Calculated properties

formula & space group & experiment & theory & remark & result \\
\hline
Mg16IrAl12 & Cm & - & DFT (r2SCAN) & - & iridium 5d density of states at the Fermi energy per eV per iridium atom 0.46; aluminum 3p density of states at the Fermi energy per eV per aluminum atom 0.31 \\
C6H20N2O9Pt & #2 & volume = 8.39 Å³/atom (100 K, diffraction) & r²SCAN+rVV10 & - & cell volume per atom 8.2 Å^3/atom \\
Ni(NO3)2·4H2O & #2 & - & r²SCAN+U+rVV10 & - & occupation n_2p per N atom 1.8; normalized first moment of the occupied N 2p projected density of states about the VBM -7.92 eV; occupation n_1s per H atom 0.4; normalized first moment of the occupied H 1s projected density of states about the VBM -7.34 eV; occupation n_3d per Ni atom 8.2; normalized first moment of the occupied Ni 3d projected density of states about the VBM -2.26 eV \\
VNi14Zn & P4/mmm & - & DFT (r2SCAN) & - & DOS at E_F 1.01 per eV per atom \\
Ba2MgAu3Ga4 & #115 & - & DFT (r2SCAN) & - & DOS at E_F 0.57 per eV per atom \\
Y6Sn2ON & #225 & - & DFT (r2SCAN) & - & mean net atomic charge of Y from Bader analysis 1.41 e; mean net atomic charge of Sn from Bader analysis -2.37 e; mean net atomic charge of O from Bader analysis -1.60 e; mean net atomic charge of N from Bader analysis -2.12 e \\
KErO2 & #166 & - & GW (G₀W₀@r²SCAN) & 4f levels left out & calculated E_g 6.45 eV \\
Mg6PtIn3 & #58 & - & DFT (r2SCAN) & - & mean net atomic charge of Mg from Bader analysis 1.43 e; mean net atomic charge of Pt from Bader analysis -3.84 e; mean net atomic charge of In from Bader analysis -1.59 e \\
HfTi2Ni2Pd2As4 & #6 & - & DFT (r2SCAN) & - & N(E_F) including spin-orbit coupling 0.15 per eV per atom \\
ScZrAl & P4/nmm & - & DFT (r2SCAN) & - & interband part of Im ε(ω) at a photon energy of 3 eV 13; interband part of Im ε(ω) at a photon energy of 5 eV 6.7 \\
Li3Hg & Fm-3m & - & DFT (r2SCAN) & - & formation energy -0.28 eV per atom \\
Fe2Co5Ni & #139 & - & DFT (r2SCAN) & - & plasma frequency ω_p 6.90 eV; rms Fermi velocity ⟨v_F²⟩^(1/2) 6.20 ×10⁵ m/s; electrical resistivity times electron MFP 8.25 ×10⁻¹⁶ Ω m²; lowest plasma frequency ω_p 6.85 eV; largest principal plasma frequency 7.01 eV; best-axis ρλ 7.92 ×10⁻¹⁶ Ω m² \\
Pb5Bi17O23(PO4)5 & #8 & - & hybrid DFT (HSE06) & - & calculated minimum direct band gap 3.74 eV; calculated energy gap including spin-orbit interaction 3.41 eV; calculated spin-orbit-corrected direct band-gap energy 3.47 eV \\
Ag4Au4In3 & #71 & - & DFT (r2SCAN) & - & formation energy -0.11 eV per atom \\
Ti2PS2 & #166 & - & r²SCAN+rVV10 & - & unscreened intraband plasma energy 3.31 eV; unscreened plasma energy (minimum over polarisation directions) 1.47 eV; energy of the lowest-lying plasmon 7.20 eV; percentage of solar radiation absorbed by an opaque slab 56 %; visible light transmission (VLT) through a 10 nm film 41 %; width of the hyperbolic frequency range 0.13 eV \\
CrPN3 & #38 & - & DFT (r2SCAN) & - & cell volume per atom 12.0 Å^3/atom \\
Ti5NbSn3 & #193 & - & DFT (r2SCAN) & - & magnetic moment per atom 0.00 μB/atom \\
CaMg6 & Pnma & - & DFT (r2SCAN) & - & formation energy -0.02 eV per atom \\
TaSe2 & #6 & TaSe2 (phase not stated): bulk modulus = 44 GPa; TaSe2 (α): density = 8.6 g/cm³ & r²SCAN+rVV10 & - & shear modulus 29.6 GPa; elastic modulus 73.5 GPa; Poisson ratio 0.24; mass density 8.40 g cm⁻³; bulk modulus of elasticity 36.0 GPa; Ranganathan–Ostoja-Starzewski anisotropy index 4.6 \\
NpOCl2 & #71 & NpOCl2 (Pbam): formation enthalpy = -245.6 kcal/mol, or -2.663 eV/atom (298 K, solution calorimetry) & r²SCAN+rVV10 & - & formation energy -2.71 eV per atom \\
half-Heusler LuPtSb & #216 & - & DFT (r2SCAN) & - & stiffness matrix element C11 181 GPa; stiffness matrix element C12 81.2 GPa; stiffness matrix element C44 61.1 GPa \\
VPt7 & I4/mmm & - & DFT (r2SCAN) & - & occupation n_3d per V atom 3.7; V 3d-band center vs. E_F (occupied states) -2.39 eV; occupation n_5d per Pt atom 8.9; Pt 5d-band center vs. E_F (occupied states) -3.66 eV \\
Ce4ReBr5 & C2/m & - & r²SCAN+U & - & formation energy -1.56 eV per atom \\
Cr3Si-type Mo3Pt & - & - & DFT (r2SCAN) & - & EFG V_zz (Mo) 4.77 ×10²¹ V/m²; η_Q(Mo) 0.00; absolute value of the nuclear quadrupole coupling constant of molybdenum 2.54 MHz; maximum molybdenum nuclear quadrupole resonance (NQR) frequency 0.761 MHz; EFG V_zz (Pt) 0.00 ×10²¹ V/m² \\
SrNiSi2 & #166 & - & DFT (r2SCAN) & - & EFG V_zz (Sr) 0.21 ×10²¹ V/m²; η_Q(Sr) 0.00; absolute value of the nuclear quadrupole coupling constant of strontium 1.55 MHz; maximum strontium nuclear quadrupole resonance (NQR) frequency 0.258 MHz; EFG V_zz (Ni) -1.18 ×10²¹ V/m²; η_Q(Ni) 0.00 \\
La2Ru2Ga & C2/c & - & DFT (r2SCAN) & - & unscreened intraband plasma energy 2.44 eV; unscreened plasma energy (minimum over polarisation directions) 1.74 eV; energy of the lowest-lying plasmon 11.35 eV; percentage of solar radiation absorbed by an opaque slab 43 %; visible light transmission (VLT) through a 10 nm film 16 %; width of the hyperbolic frequency range 0.00 eV \\
perovskite LaInO3 & - & - & DFT (r2SCAN) & - & absolute value of the nuclear quadrupole coupling constant of indium 38.5 MHz; maximum indium nuclear quadrupole resonance (NQR) frequency 6.06 MHz \\
Ba6Pd2O & #15 & - & DFT (r2SCAN) & - & minimum barium–oxygen bond distance d_min 2.51 angstrom; minimum barium–palladium bond distance d_min 3.16 angstrom \\
Sr2CoPoO6 & #14 & - & r²SCAN+U & - & out-of-plane hole effective mass (⊥ ab) 1.1 m0; effective hole mass parallel to a 1.7 m0; hole effective mass along b 1.7 m0 \\
LaZn9In2 & R-3m & - & DFT (r2SCAN) & - & CIELAB lightness L* 90; CIE a* -1; CIELAB b* (+ yellow, − blue) 1; CIE 1976 a,b chroma 2 \\
Li2Pb3NpS6 & #12 & - & hybrid DFT (HSE06) & - & calculated E_g 1.99 eV \\
CaLa4Al2 & #166 & - & DFT (r2SCAN) & - & interband part of Im ε(ω) at a photon energy of 0.5 eV 46; interband part of Im ε(ω) at a photon energy of 0.75 eV 37; interband part of Im ε(ω) at a photon energy of 1 eV 31; interband part of Im ε(ω) at a photon energy of 1.25 eV 31; interband part of Im ε(ω) at a photon energy of 1.5 eV 30; interband part of Im ε(ω) at a photon energy of 2 eV 23 \\